## copper indium antimonide Cu3In2Sb4 [P3, no. 143]
r2SCAN+rVV10 results
density: 6.56 g/cm³
energy above competing phases: 58 meV/atom
cohesive energy: 3.24 eV/atom
states at Fermi level: 0.20 per eV per atom

## SrSn3Se4 [Pm-3m], (100) surface
r2SCAN+rVV10 results
surface energy: 0.37 J/m²

## Heusler Co2MnSb
DFT-r2SCAN results
density: 9.18 g/cm³
energy above competing phases: -9 meV/atom
cohesive energy: 3.97 eV/atom
states at Fermi level: 0.20 per eV per atom

## copper oxide CuO [P4_2/m, no. 84]
r2SCAN+U results
formation energy: -0.77 eV per atom
expt.: CuO (monoclinic, C2/c): formation enthalpy -157.3 kJ/mol

## TiTa2Fe4IrSn3 [I-4m2, no. 119]
DFT-r2SCAN results
magnetic moment: 0.00 μB per atom

## yttrium niobium sulfide Y2NbS5 [P1, no. 1]
r2SCAN+rVV10 results
remark: the magnetic order is undecided
largest atomic moment: 0.66 μB
magnetisation: 0.01 T
size of the spin polarisation at Fermi level: 10 %
lead of parallel spins over the best other order: 0.0 meV per magnetic atom

## manganese scandium nitride MnScN2 [P2_1/c, no. 14]
DFT-HSE06 results
formation energy: -1.21 eV per atom

## B-V2O5 [C2/c]
DFT-r2SCAN results
volume: 10.2 Å³ per atom
expt.: V2O5 (Pmmn): volume 12.65 Å³/atom (diffraction)